First-principles data

[DFT (PBE)] tetragonal ZrTa6Nb2S [P4/nmm], treated as non-magnetic: volume = 18.5 Å³ per atom
[HSE06 hybrid DFT] orthorhombic LaScOSe2 [Pnma]: calculated band gap = 1.83 eV
[r2SCAN meta-GGA] RbKPd [F-43m]: volume = 41.5 Å³ per atom
[r2SCAN+rVV10] hexagonal Zr2FeP2 [P63mc]: volume = 16.0 Å³ per atom
[r2SCAN meta-GGA] triclinic Bi2B3O6(PO4) [P1]: volume = 12.4 Å³ per atom
[an optimally tuned hybrid (PBE-based)] Rb2O [P-62m]: tuned fraction of short-range exact exchange = 22.6 %, WF spread Ω for the orbital used to tune the hybrid = 1.56 Å²
[r2SCAN meta-GGA] RbCa2Ta3O10 [P4/mmm]: volume = 14.4 Å³ per atom; vs observed: volume 13.99 Å³/atom (diffraction)
[r2SCAN+D3] GaAlSb2Se6 [Pmn21]: volume = 25.9 Å³ per atom